Calculated properties

Q: What does vdW-DF3-opt2 give for C14H10In2Cl4O4 (No. 2)?
A: The theoretical band gap is 2.99 eV.

Task: estimate the DFT-HSE06 result for ordered W0.5Mo0.5Ni (No. 123) (remark: doubtful: it includes the strain energy of another functional's geometry).
Answer: E_form 0.20 eV per atom

Q: What does rVV10 give for Co4Pt5 (I4/mmm)?
A: The magnetization M is 0.97 μ_B/atom.

Task: estimate the DFT (LDA) result for SbSO (I4/mmm) (at 6 GPa).
Answer: volume per atom 15.9 A^3/atom

Experimentally, HfO2 (phase not stated) has a formation enthalpy of -1147.7 kJ/mol.
Task: estimate the DFT-HSE06 result for HfO2 (No. 61) (remark: doubtful: it includes the strain energy of another functional's geometry).
Answer: E_form -3.73 eV per atom

Q: What does BEEF-vdW give for Y2Ta2Rh3 (No. 166)?
A: The E_form is -0.42 eV per atom.

Q: What does DFT-r2SCAN give for NbRh2Fe (P4/mmm)?
A: The volume per atom is 14.7 A^3/atom.

Experiment gives InN (F-43m) a highest zone-centre phonon of 457 cm⁻¹ (film, Raman scattering).
Q: What does WC give for rock-salt InN (Fm-3m) (-1.6% biaxial strain in the (001) plane) (remark: without LO-TO splitting)?
A: The ω_max(Γ) is 342 1/cm.

Task: estimate the PET-OMat-S (machine-learned potential) result for Hf5Al2N3 (No. 166).
Answer: E_form -1.25 eV per atom

Task: estimate the DFT-HSE06 result for PbCd2ZnSe4 (No. 8) (+0.8% isotropic strain within the (010) plane).
Answer: theoretical direct band gap 1.907 eV, energy difference ΔE with respect to the unstrained lattice 0.618 meV atom⁻¹ and average in-plane stress (tensile positive) 0.512 GPa

Q: What does DFT-r2SCAN give for TaPd5Zn4 (No. 123)?
A: The bulk modulus is 171 GPa.

Q: What does PET-OMat-S (machine-learned potential) give for Bi2O2S (Pnnm) (at 1.5 GPa) (remark: doubtful: the cell's symmetry or starting geometry may have kept it from a lower structure)?
A: The volume per atom is 17.8 A^3/atom.

Q: What does BEEF-vdW give for LaCr2Si2 (I4/mmm) (+1.6% uniaxial strain along [110], other dimensions held)?
A: The density of states within about 0.2 eV of the Fermi energy is 0.562 states/eV per atom and the max. atomic spin moment ms is 2.387 μB.

Task: estimate the DFT-r2SCAN result for CaPt2AlGa (No. 129).
Answer: C33 183.4 GPa, C44 47.46 GPa, Poisson's ratio (Voigt–Reuss–Hill average) 0.344, polycrystalline longitudinal sound velocity 4.291 km/s, transverse wave speed cT in a polycrystalline solid 2.093 km/s and Debye temperature (elastic) 264.7 K

Q: What does r2SCAN+D3(BJ) give for C6Cl2N2S4 (No. 14) (remark: without LO-TO splitting)?
A: The ω_max(Γ) is 1566 1/cm.

Q: What does r2SCAN+D3(BJ) give for VPt4S3Se7 (No. 156)?
A: The volume per atom is 20.2 A^3/atom.